Simulation summary

Task: estimate the Boltzmann equation in r2SCAN result for SrMgH4 in Cmc2_1.
Answer: relative coherence contribution to the lattice thermal conductivity at room temperature (r2SCAN) 8.32 %, ratio of largest to smallest principal lattice thermal conductivity at room temperature from the phonon Boltzmann equation at the r²SCAN level 2.77, lattice contribution to the thermal conductivity along the least conducting axis at room temperature, calculated by solving the BTE with the r²SCAN functional 1.92 W/m-K, mean relative phonon linewidth at room temperature (r2SCAN) 6.7 % and mean κ_lat at room temperature obtained by solving the phonon Boltzmann equation with r2SCAN force constants 3.36 W/m-K

Task: estimate the r2SCAN result for Pr2AgSi3 in P6/mmm.
Answer: ρ_calc 6.00 g/cc, ΔE vs. competing phases -37 meV per atom and D(EF) 0.34 per eV per atom

Q: What does r2SCAN with the gap of HSE06, with independent particles give for dolomite-type BaSn(BO3)2?
A: The k_film(193 nm) is 0.07 and the refractive index n of the film at 193 nm is 2.06.

Q: What does r2SCAN give for Ti3NiZn2 in P4mm?
A: The cell volume per atom is 14.7 Å3/atom.

Q: What does HSE06 give for Ca2MoO4 in Pbam (remark: the magnetic order is undecided)?
A: The magnetic moment is 0.29 μ_B/atom.

Task: estimate the r2SCAN+U result for Ca2FePtO6 in P2_1/c.
Answer: bulk modulus K 172 GPa

Q: What does r2SCAN give for Mn6Ga2C in Fm-3m?
A: The magnetic moment is 0.00 μ_B/atom.

Task: estimate the phonons alone in r2SCAN, at 300 K result for CaCoRhSi2 in I-4m2 (spin-orbit: if heavy).
Answer: phonon-limited electrical resistivity at room temperature (r2SCAN, including any spin-orbit correction) 11.44 micro-ohm cm and r2SCAN electron mean free path at room temperature, including any spin-orbit correction 14.9 nm

Task: estimate the r2SCAN result for Sr3Cu2Ge3 in Cmcm.
Answer: ρ_calc 5.14 g/cc, ΔE vs. competing phases 36 meV per atom, cohesive energy of the solid 3.60 eV/atom and D(EF) 0.54 per eV per atom

Task: estimate the HSE06+D3 result for diantimony trisulfide (Sb2S3) in Pnma.
Answer: theoretical energy band gap 1.68 eV
In the lab, it shows a band gap of 1.7 eV (orthorhombic, 300 K).

Q: What does an independent-particle absorption spectrum with spin-orbit coupling (r2SCAN, with HSE06's shift) give for Tl2SnTeSe4 in I4/mcm (gap: HSE06, wavelength: 589, thickness: 500)?
A: The theoretical energy of the absorption threshold above the fundamental gap, including spin–orbit interaction is 0.07 eV, the refractive index n at 589 nm (with SOC) is 4.61 and the birefringence Δn at 589 nm including spin-orbit coupling is 1.333.

Task: estimate the HSE06, with r2SCAN's spin-orbit correction result for Pb2O(SeO4) in C2/m.
Answer: theoretical energy gap of the photodiode's absorbing layer 3.61 eV

Task: estimate the r2SCAN+rVV10 result for CaBi2 in C2/m.
Answer: theoretical energy band gap 0.00 eV
Measurements on CaBi2 (Cmcm) find a band gap of 0 eV (a metal, no gap).

Task: estimate the r2SCAN result for Zr2Se3 in R-3.
Answer: magnetic moment 0.00 μ_B/atom

Q: What does r2SCAN give for Rb3InSb2 in Ibam?
A: The modulus of rigidity (G) is 7 GPa and the elastic modulus (E) is 18 GPa.

Task: estimate the HSEsol result for CuAu-ordered InGaSb2.
Answer: magnetic moment 0.00 μ_B/atom

Q: What does AMSET without the carriers' screening of phonons (r2SCAN's bands fitted to HSE06's, with spin-orbit coupling) give for AgGa2AsSe2 in I-4m2?
A: The fraction of electron scattering due to polar phonons in the pure crystal at 600 K is 96 %, the AMSET peak σS² along the most favourable axis divided by σS² along the least favourable axis at equal n-type doping and 600 K is 1.4, the peak n-type thermoelectric power factor S²σ at 600 K along the most favorable axis, from AMSET is 7.8 μW/(cm K²), the AMSET n-type conductivity at 600 K for n = 10¹⁹ cm⁻³ is 413 S/cm and the electron drift mobility μ computed using AMSET at a carrier density of 10¹⁹ cm⁻³ and 600 K is 258 cm²/Vs.

Task: estimate the r2SCAN result for BaPd2Sn in Pnma.
Answer: width of the energy window where the principal components of Re ε differ in sign 0.00 eV, chroma √(a*² + b*²) 5, lightness L* 76.5, a* (+ red, − green) -3, CIELAB yellow-blue coordinate b* 4 and smallest eigenvalue of the plasma frequency tensor 2.55 eV

Task: estimate the r2SCAN result for Ni4CuAl3 in Cmmm.
Answer: E_f -0.52 eV/atom

Task: estimate the r2SCAN result for Y2MnFeO6 in P2_1/c.
Answer: phonon mean free path at 50% cumulative lattice thermal conductivity at room temperature (BTE, r2SCAN) 29.6 nm and proportion of heat-carrying phonon scattering due to four-phonon interactions in an r2SCAN BTE calculation at room temperature 7.6 %

Q: What does r2SCAN give for copper germanium selenide (Cu2GeSe3) in Cc?
A: The magnetic moment is 0.00 μ_B/atom.

Q: What does r2SCAN give for BiRu2O6 in P-31m?
A: The modulus of rigidity (G) is 63 GPa and the elastic modulus (E) is 166 GPa.

Q: What does r2SCAN+U give for Ag2CuMnO4 in P2/m?
A: The thermal-conductivity-weighted median phonon mean free path Λ50 at room temperature (Boltzmann transport, r2SCAN with Hubbard U) is 20.3 nm and the four-phonon contribution to the total scattering rate of heat-carrying phonons at room temperature (BTE, r2SCAN+U) is 20.0 %.

Task: estimate the r2SCAN result for barium cadmium tantalate (Ba3CdTa2O9) in P-3m1.
Answer: ρ_calc 7.84 g/cc, ΔE vs. competing phases -50 meV per atom and cohesive energy of the solid 6.28 eV/atom

Q: What does r2SCAN+U, Reuss's bound at 300 K give for NiGeF6 in R-3?
A: The B_Reuss at room temperature at the r2SCAN+U level is 30.3 GPa.

Q: What does r2SCAN with the coupling to phonons give for Sc3MgC4 in Immm (spin-orbit: if heavy)?
A: The electronic heat capacity coefficient calculated with r2SCAN, after any correction for spin-orbit interaction is 5.86 mJ/(mol K²).

Task: estimate the r2SCAN+rVV10 result for Bi5S7(101) in C2/m.
Answer: E_vac − EF 4.21 eV

Task: estimate the r2SCAN+rVV10 result for the (310) surface of La5As4Br in I4/m.
Answer: surface energy per unit area 0.78 J/m^2

Task: estimate the r2SCAN result for the (113) surface of TiW2 in Fmmm.
Answer: E_vac − EF 4.71 eV

Task: estimate the r2SCAN, quasi-harmonic to first order result for antiperovskite Y3AlC.
Answer: direction-averaged linear expansion coefficient αL(300 K) computed with the r2SCAN functional 7.51 ppm/K, linear thermal expansivity α averaged from 300 K to 1000 K using the r2SCAN meta-GGA 8.1 ppm/K, r2SCAN Grüneisen parameter γ at room temperature 1.15 and αV BT (300 K, r²SCAN) 1.85 MPa/K

Q: What does HSE06 give for BiScTeO6 in P-31c?
A: The theoretical energy band gap is 3.52 eV.

Q: What does r2SCAN give for monoclinic Nb6C5 in C2/m?
A: The phonon-limited resistivity at room temperature along the most conductive direction (r2SCAN, with any spin-orbit correction) is 28.55 micro-ohm cm.